DFT results

We ran r2SCAN meta-GGA on MgRhGa (space group P-3m1) and found that its cell volume per atom is 15.0 A^3/atom.

When calcite-type AlBO3 (temperature: 300) is calculated with r2SCAN meta-GGA, the lattice thermal conductivity along the most conductive direction at 300 K (BTE, r2SCAN) is 45.16 W/m-K, the lattice contribution to the thermal conductivity at 300 K (directional average, single isotope per element, r2SCAN + BTE) is 44.92 W/m-K, the τ_4ph⁻¹/τ_tot⁻¹ for heat-carrying modes (r2SCAN-BTE, T = 300 K) is 3.3 %, the r2SCAN BTE mean free path Λ_50 at 50% thermal conductivity accumulation at 300 K is 36.5 nm, the lattice thermal conductivity along the a axis at 300 K from the Boltzmann transport equation with r2SCAN is 45.16 W/m-K and the lattice thermal conductivity along the b axis at 300 K (BTE, r2SCAN) is 45.16 W/m-K.

When SmY2Ta3O12 (space group C2/c) is calculated with r2SCAN meta-GGA (remark: without LO-TO splitting), the maximum zone-center phonon frequency (no LO-TO splitting) is 833 cm-1.

We ran r2SCAN+rVV10 on monoclinic Cs2MgGeTe4 (space group C2/c) and found that its elastic shear modulus is 6 GPa and its E is 17 GPa.

We ran r2SCAN+rVV10 on monoclinic Cs2ZnGeTe4 (space group C2/c) and found that its magnetization M is 0.00 μB per atom.

When triclinic Ti2TaNbO8 (space group P1) is calculated with r2SCAN+U, the bulk modulus K is 199 GPa.

We ran HSEsol on orthorhombic CsLuHgTe3 (space group Cmcm) and found that its magnetization M is 0.00 μB per atom.

When cubic Ni(ClO3)2 (space group Pa-3) is calculated with r2SCAN+U, the density ρ is 3.03 g cm⁻³ and the energy above the lowest-energy combination of other phases is 73 meV per atom.

When hexagonal ZnWN2 (space group P6_3mc) (temperature: 300) is calculated with r2SCAN meta-GGA (remark: without scattering by electrons), the lattice thermal conductivity along the most conductive direction at 300 K (BTE, r2SCAN) is 30.08 W/m-K, the lattice contribution to the thermal conductivity at 300 K (directional average, single isotope per element, r2SCAN + BTE) is 25.13 W/m-K, the lattice thermal conductivity along the a axis at 300 K from the Boltzmann transport equation with r2SCAN is 30.08 W/m-K, the lattice thermal conductivity along the b axis at 300 K (BTE, r2SCAN) is 30.08 W/m-K and the κ_L,c(300 K) from DFT (r2SCAN) + phonon BTE is 12.13 W/m-K.

When the (100) surface of orthorhombic GeS (space group Pnma) is calculated with r2SCAN+D4, the surface energy γ is 0.23 J m⁻².

When AuGeP (space group R3m) is calculated with r2SCAN meta-GGA, the magnetization M is 0.00 μB per atom.

When the (001) face of tetragonal ScHf4N4 (space group I4/m) is calculated with r2SCAN meta-GGA, the vacuum work function is 2.54 eV.

We ran HSE06 hybrid DFT on triclinic Li5Ti4Nb5SiO25 (space group P1) and found that its theoretical energy band gap is 3.81 eV.

When cubic NiIrSi (space group F-43m) is calculated with r2SCAN meta-GGA, the bulk modulus K is 233 GPa.

We ran r2SCAN+rVV10 on orthorhombic Hg2CdTe2S (space group Cmc2_1) and found that its density ρ is 7.10 g cm⁻³, its energy above the lowest-energy combination of other phases is 56 meV per atom and its cohesive energy (E_coh) is 2.13 eV per atom.

We ran Boltzmann equation in r2SCAN on tetragonal CuFeSe2 (space group P-4m2) (temperature: 300) and found that its mean relative phonon linewidth at 300 K (BTE, r2SCAN) is 2.06 % and its ratio of coherence conductivity κ_c to total lattice thermal conductivity κ_L at 300 K (BTE with the r2SCAN functional) is 0.74 %.

When orthorhombic Be2Al2O5 (space group C222_1) is calculated with DD-r2SCANH, the theoretical energy band gap is 10.16 eV.

We ran r2SCAN+rVV10 on hexagonal In4Se3S (space group P6_3mc) and found that its lattice thermal conductivity along the most conductive direction at 300 K (BTE, r2SCAN) is 11.09 W/m-K.

Experiment gives NdOF (R-3m) a formation enthalpy of -1202 kJ/mol (powder, 298 K, oxide melt drop solution calorimetry). When hexagonal NdOF (space group P-62m) is calculated with r2SCAN+rVV10, the formation energy is -4.02 eV per atom.

As measured, Fe3Co2 (Im-3m) has a saturation magnetisation of 2.45 T (film, electrodeposited with 3 g/L reducer additive, unannealed, under 0.8% boron, VSM). We ran r2SCAN meta-GGA on Fe3Co2 (space group I4/mmm) and found that its site magnetic moment (max.) is 3.07 μB, its μ_0M_s is 2.50 T, its absolute value of the spin polarization at E_F is 21 % and its energy advantage of parallel spin alignment over the best alternative arrangement is 181 meV per magnetic atom.

We ran r2SCAN meta-GGA on orthorhombic CuBSeS (space group I2_12_12_1) and found that its theoretical min. direct gap is 1.84 eV.

When Y4Se3S (space group Cmmm) is calculated with isotropic Eliashberg theory in r2SCAN, the isotropic Migdal–Eliashberg critical temperature is 1.0 K.

When PtGa2V2Te7 (space group R3m) (temperature: 300) is calculated with Boltzmann equation in r2SCAN+D4, the r2SCAN+vdW average phonon linewidth-to-frequency ratio at 300 K is 0.6 % and the ratio of coherence conductivity κ_c to total lattice thermal conductivity κ_L at 300 K (BTE with the r2SCAN functional) is 1.20 %.

When tetragonal CuCdO2 (space group P4/mmm) is calculated with r2SCAN+U, the magnetization M is 0.00 μB per atom.

When monoclinic Rb4Cu2HgO4 (space group P2_1/c) is calculated with Boltzmann equation in r2SCAN+U, the mean phonon Γ/ω at 300 K (r2SCAN+U BTE) is 8.10 %.

When hexagonal Ta2Mn3Si (space group P6_3/mmc) is calculated with r2SCAN meta-GGA, the elastic shear modulus is 133 GPa and the E is 327 GPa.

When rhombohedral Mo3C2 (space group R-3c) is calculated with r2SCAN meta-GGA, the cell volume per atom is 11.7 A^3/atom.

We ran r2SCAN, from the Fermi surface on rhombohedral Mg7Ti9N16 (space group R-3m) and found that its directionally averaged Drude plasma energy is 2.67 eV.

When the (10-12) face of hexagonal MoTc2C2 (space group P6_3/mmc) is calculated with r2SCAN meta-GGA, the surface energy γ is 3.33 J m⁻².

We ran HSE06 hybrid DFT on delafossite CuScO2 (space group R-3m) (temperature: 300) and found that its lattice thermal conductivity along the most conductive direction at 300 K from the Boltzmann transport equation with HSE06 is 47.25 W/m-K, its orientation-averaged phonon thermal conductivity at 300 K excluding phonon-isotope scattering (BTE with the HSE06 hybrid functional) is 33.32 W/m-K, its four-phonon scattering fraction for heat-carrying phonons at 300 K (BTE, HSE06) is 9.7 %, its phonon MFP at 50% of cumulative κ_L at 300 K from the HSE06 Boltzmann transport equation is 120.1 nm, its BTE-calculated a-axis lattice thermal conductivity κ_L at T = 300 K at the HSE06 level is 25.09 W/m-K and its HSE06 phonon thermal conductivity in the b direction at 300 K from Boltzmann transport theory is 25.09 W/m-K.

When monoclinic Hf5N2 (space group C2/c) is calculated with r2SCAN meta-GGA, the density ρ is 13.26 g cm⁻³, the energy above the lowest-energy combination of other phases is 24 meV per atom, the cohesive energy (E_coh) is 7.07 eV per atom and the D(E_F) is 0.56 per eV per atom.

Experiment gives Zn2TiO4 (P4322) a volume of 10.81 Å³/atom (diffraction). We ran r2SCANh on orthorhombic Zn2TiO4 (space group Imma) and found that its cell volume per atom is 10.7 A^3/atom.